We ran MS-PBEl on cubic Ti₃Zn (Pm3̄n) and found that its volume per atom is 16.1 Å^3/atom.
We ran DFT-PBEsol on tetragonal MgCaRh₂Ge₂ (P4mm) and found that its volume per atom is 18.4 Å^3/atom.
When trigonal MgGeTeO₆ (P312) is calculated with DFT-PBEsol, the volume per atom is 10.9 Å^3/atom.
We ran DFT-r2SCAN on hexagonal BaAgP (P6̄m2) (uniaxially strained by -4.5% along [0001]) and found that its volume per atom is 25.4 Å^3/atom. Experiment gives unstrained BaAgP (P63/mmc) a volume of 25.76 Å³/atom (diffraction).
When full-Heusler MnCo₂Ge (at 7.5 GPa) is calculated with DFT-r2SCAN, the volume per atom is 11.1 Å^3/atom.
We ran rSCAN on trigonal W₂C (P3̄1m) and found that its volume per atom is 12.5 Å^3/atom.
When tetragonal YAuCuSi₂ (I4̄m2) is calculated with DFT (LDA), the volume per atom is 16.3 Å^3/atom.
We ran MACE-MPA-0 (machine-learned potential) on tetragonal Mg₆NiPtPd₄ (I4/mmm) (uniaxially strained by +0.8% along [001]) (remark: doubtful: it relaxed to a cell whose proportions differ from the given one's by over 8%) and found that its volume per atom is 15.8 Å^3/atom.